- monoclinic Pt2SSe2Te(010) surface in Cm, d_slab = 5.7 Å: DFT (PBE) density of states within about 0.2 eV of the Fermi energy 0.409 states/eV per atom
- orthorhombic Mn3CuAu2Sn2 in Amm2: DFT (PBE) net magnetic moment μ 1.24 μB/atom
- PtPdGe2 in Pmn21: r2SCAN meta-GGA density of states within about 0.4 eV of the Fermi energy 0.276 states/eV per atom
- tetragonal V2MnFe(110) surface in P4/mmm, d_slab = 6.0 Å: DFT (PBE) (remark: doubtful) density of states within about 0.2 eV of the Fermi energy 1.015 states/eV per atom, DOS spin polarization near E_F -30.29 %, maximum local spin moment 1.125 μ_B
- monoclinic WMoN(110) surface in P2/m, d_slab = 7.4 Å: DFT (PBE) mean nearest-neighbour (NN) spacing 2.099 Å, distance between the top and bottom atomic planes of the slab 5.687 Å, shortest interatomic distance d_min 2.050 Å
- TiCrSb2, thin film exposing the (10-10) face, thickness ~14 Å, As replacing the outermost Sb atoms: DFT (PBEsol) density of states within about 0.2 eV of the Fermi energy 0.595 states/eV per atom, DOS spin polarization near E_F 8.17 %, maximum local spin moment 2.678 μ_B
- InGa4Sb5 in R3m, (11-20) surface, 6.6 Å film: DFT (PBE) (remark: doubtful: it includes the strain energy of another functional's geometry) surface energy σ 0.40 J m⁻²
- tetragonal Mo3WGe4Si4 in I4mm: DFT (PBEsol) mean atomic volume 14.1 Å³ per atom
- tetragonal Mn2Fe4CoNi in P4mm: MEAM (force field) (remark: doubtful: it relaxed to a cell whose proportions differ from the given one's by over 8%) enthalpy of mixing ΔH_mix from the P4mm end members MnFe2Co and MnFe2Ni 1.338 meV/atom
- ThCu2 in P6/mmm: WC density of states within about 0.4 eV of the Fermi energy 0.752 states/eV per atom
- HfZrBr7Cl in P1: DFT-LDA (remark: doubtful) electron effective mass m* 4.74 m_e
- CoAl in R-3m, Ru substituting for Co, 1 in 16: DFT (PBEsol) lattice parameter a 2.688 Å, c-axis length 11.55 Å, mean dopant–neighbour distance over the 12 closest atoms 2.608 Å, relative change in volume per atom 0.901 %
- trigonal Mg3H4O5 in P-3m1, Li dopant on a Mg site (LiMg) (site 1 of 2), 1 in every 12 substituted: rev-vdW-DF2 (remark: doubtful: the cell isn't fully relaxed) net magnetic moment of the simulation cell (spin only) 0.829 μ_B, maximum local spin moment 0.191 μ_B
- orthorhombic ZrNiSi2(010) surface in Pmn21, d_slab = 11.3 Å: DFT (PBEsol) mean nearest-neighbour (NN) spacing 2.425 Å, distance between the top and bottom atomic planes of the slab 9.543 Å, shortest interatomic distance d_min 2.308 Å
- rhombohedral NiFe(11-20) surface in R-3m, d_slab = 6.3 Å: PET-OMat-S (machine-learned potential) surface energy σ 2.34 J m⁻²
- cubic MgZrRuGa in F-43m: PET-OMAD-S (machine-learned potential) mean atomic volume 16.5 Å³ per atom
- monoclinic InAlAsBi in Cm: PET-OMat-S+D3(BJ) (machine-learned potential) mean atomic volume 30.3 Å³ per atom
- trigonal Al2InGa9Se12 in P31m: DFT-LDA electron effective mass m* 0.10 m_e
- tetragonal LiCoPO4 (lithium cobalt phosphate) in I-4: DFT (PBEsol) mean atomic volume 11.8 Å³ per atom; vs observed: LiCoPO4 (Pnma): volume 10.16 Å³/atom (298 K, diffraction)
- trigonal Ti4Al2CN in P-3m1: DFT (PBE) density of states within about 0.4 eV of the Fermi energy 0.441 states/eV per atom
- rhombohedral InScO3 in R32, neutral Sc vacancy (VSc), pure-element reservoirs, 40-atom supercell: DFT (PBE) formation energy E_f 13.14 eV
- monoclinic MnV3Al2B4 in Cm: DFT-LDA density of states within about 0.4 eV of the Fermi energy 0.704 states/eV per atom
- NbMo2 in P-3m1, (10-10) surface, 10.5 Å film: DFT (PBEsol) (remark: doubtful: the cells may differ in a second way, such as a distortion that only some of them made, so their differences needn't come from the stated change) mean nearest-neighbour (NN) spacing 2.548 Å, distance between the top and bottom atomic planes of the slab 8.455 Å, shortest interatomic distance d_min 2.505 Å
- rhombohedral InSbSTe2 in R3m, 2D form, 1L: HSEsol calculated band-gap energy 0.55 eV